rock salt lithium hydride, under uniaxial strain of +3% in the [110] direction
functional: DFT-PBE
frequency of the lowest Γ-point optical mode (negative values denote imaginary frequencies): 522.5 cm-1

platinum nickel silicide (PtNiSi) (space group No. 216)
functional: DFT-PBEsol
frequency of the lowest Γ-point optical mode (negative values denote imaginary frequencies): 191.4 cm-1

strontium nickel molybdate (Sr2NiMoO6) (space group No. 225)
functional: DFT-PBEsol
cell volume per atom: 11.9 Å³ per atom
observed: Sr2NiMoO6 (I4/m): volume 12.16 Å³/atom (diffraction)

BaSrTi2O6 (space group Cm), +3% biaxial strain in the (001) plane, other dimensions held
functional: rigid-ion Morse (force field)
remark: doubtful
strain energy: 23.28 meV/atom
mean in-plane normal stress in the tension-positive convention: 9.199 GPa